{"compound": "ordered In₀.₈Al₀.₂P", "space_group": "Imm2", "system": "at 4 GPa", "method": "AM05", "harmonic mean of the directional hole effective masses [m0]": 0.207}
{"compound": "W3MoO12", "space_group": "I4mm", "system": "-0.8% uniaxial strain along [110]", "method": "r2SCAN meta-GGA", "mean transverse normal strain [%]": 0.298}
{"compound": "yttrium monoaluminate (YAlO₃)", "space_group": "R32", "system": "-1.2% uniaxial strain along [1-100]", "method": "MACE-MPA-0 (machine-learned potential)", "E_strain [meV per atom]": 1.183, "uniaxial tensile stress (negative in compression) [GPa]": -2.706}
{"compound": "tungsten triselenide (WSe₃)", "space_group": "Pm3̄m", "method": "AM05", "density of states within about 0.2 eV of the Fermi energy [states/eV per atom]": 0.678, "Fermi velocity averaged over the Fermi surface [10⁵ m/s]": 6.148}
{"compound": "RhNi2Ag", "space_group": "P3m1", "method": "DFT (PBEsol)", "crystal density [g/cm3]": 10.47, "average distance from each atom to its closest neighbor [Å]": 2.509, "lattice parameter a [Å]": 2.651, "unit cell dimension c [Å]": 8.545, "average distance from the Ni site to its 12 nearest neighbors [Å]": 2.586}
{"compound": "Co₂Cu", "space_group": "I4/mcm", "method": "DFT (PBEsol)", "ΔHf [eV atom⁻¹]": 0.42}
{"compound": "MoReSe₄", "system": "free-standing 2D crystal, on the lattice of MoReS4", "method": "DFT (PBE)", "density of states within about 0.2 eV of the Fermi energy [states/eV per atom]": 0.367}
{"compound": "zinc-blende gallium monoarsenide", "method": "DFT-LDA", "remark": "without LO-TO splitting", "highest-frequency Γ mode without LO–TO splitting [1/cm]": 268, "observed": "highest zone-centre phonon 269 cm⁻¹ (far-infrared ellipsometry)"}
{"compound": "B3P2As", "space_group": "Imm2", "method": "SCAN", "harmonic mean of the directional hole effective masses [m0]": 0.274}
{"compound": "ordered Sn₀.₅Si₂.₅Ge₂C", "space_group": "Cm", "method": "GFN1-xTB (tight binding)", "wavenumber of the lowest-lying optical phonon at the Brillouin zone centre (negative if imaginary) [1/cm]": 67.04}
{"compound": "In₂B₃N₃P₂", "space_group": "Cm", "system": "at 5 GPa", "method": "HSE06@PBE", "theoretical Eg (direct) [eV]": 1.723}
{"compound": "ordered GeS₀.₁₂₅Se₀.₈₇₅", "space_group": "Pm", "system": "+2.4% biaxial strain in the (001) plane", "method": "r²SCAN+rVV10", "theoretical Eg (direct) [eV]": 1.284}